Calculated properties

[r²SCAN] ordered NaTa0.75Nb0.25O3 (No. 229): density = 6.217 g/cm^3, ⟨dNN⟩ = 2.136 Å, cell parameter a = 7.891 Å, average distance from the Na site to its 12 nearest neighbors = 2.790 Å
[SevenNet-0 (machine-learned potential)] chalcopyrite AgInS2, +1% axial strain in the [100] direction: mean atomic volume = 25.4 Å³/atom; vs measured: unstrained AgInS2 (I-42d): volume 24.16 Å³/atom (diffraction)
[r²SCAN] CsGeSbBr6 (P312): electron effective mass m* = 0.71 mₑ
[GW (G0W0 from PBE)] B2 VRu: calculated bandgap = 0.00 eV; vs measured: band gap 0 eV (CsCl type, a metal, no gap)
[GGA-PBEsol] TlScCdF6 (P312): mean atomic volume = 18.3 Å³/atom
[HSE] VMnZn (No. 107): Debye temperature from elastic wave velocities = 534.9 K
[r²SCAN+rVV10] InMoO4F (No. 12), uniaxially strained by +3% along [001], zero transverse strain (remark: doubtful: it relaxed to a cell whose proportions differ from the given one's by over 8%): E(ε) − E(0) = 1.076 meV/atom, uniaxial stress (+ tensile, − compressive) = 0.700 GPa
[HSE] Zr4SnGe (Imma): mean atomic volume = 21.4 Å³/atom
[GGA-PBEsol] Al3AsSb2 (No. 119), -1.5% axial strain in the [001] direction (remark: without LO-TO splitting): top zone-centre optical mode = 348 1/cm
[HSE] K2YScTe4 (No. 10): mean atomic volume = 34.2 Å³/atom
[HSE] NbFeSb (F-43m), -1% biaxial strain in the (001) plane: calculated smallest direct gap = 2.106 eV
[GW (G0W0 from r²SCAN)] BaSrAgBi (F-43m), +1.5% biaxial strain in the (111) plane: calculated smallest direct gap = 0.754 eV
[DD-r²SCANH] SiHF3 (Cmc21): calculated bandgap = 14.28 eV
[mTASK] InGa3Te10 (Cm): calculated bandgap = 1.15 eV
[PET-OMat-S (machine-learned potential)] ZrMo4 (No. 166): softest optical mode frequency at q = 0 (negative if unstable) = 185.6 1/cm
[GFN1-xTB (tight binding)] ordered Ga0.75Al0.25Sb0.25P0.75 (No. 6): Debye temperature from elastic wave velocities = 334.8 K
[MACE-MPA-0 (machine-learned potential)] Ta4GaC2As (No. 187): B0 = 208 GPa
[LC-ωPBE] In2GaP3 (R3): mean atomic volume = 22.7 Å³/atom
[PET-OMAD-S+D3(BJ) (machine-learned potential)] chalcopyrite ZnGeP2 (No. 122): softest optical mode frequency at q = 0 (negative if unstable) = 88.96 1/cm
[SevenNet-l3i5 (machine-learned potential)] TiTaRe2 (No. 47): ΔEf = -0.24 eV atom⁻¹
[GGA-PBEsol] CuGeNS (No. 186): ΔEf = 0.67 eV atom⁻¹
[BLYP] wurtzite ZnSe (No. 186), shear strain of +1.8% between the [11-20] and [1-100] directions: E(ε) − E(0) = 0.623 meV/atom, shearing stress = 0.448 GPa
[r²SCAN] SnGeSi (No. 164), +4.5% biaxial (0001) strain at constant perpendicular cell length: ⟨dNN⟩ = 2.509 Å, smallest first-neighbour distance of silicon = 2.427 Å, longest center-to-vertex distance in the Si coordination polyhedron = 2.601 Å
[HSE] Ag2CdZrS4 (I-42m), -1.5% biaxial strain in the (100) plane: unit cell dimension c = 11.56 Å, density = 4.602 g/cm^3, ⟨dNN⟩ = 2.470 Å, smallest first-neighbour distance of sulfur = 2.418 Å, longest center-to-vertex distance in the S coordination polyhedron = 2.567 Å, strain perpendicular to the (100) plane = 2.202 %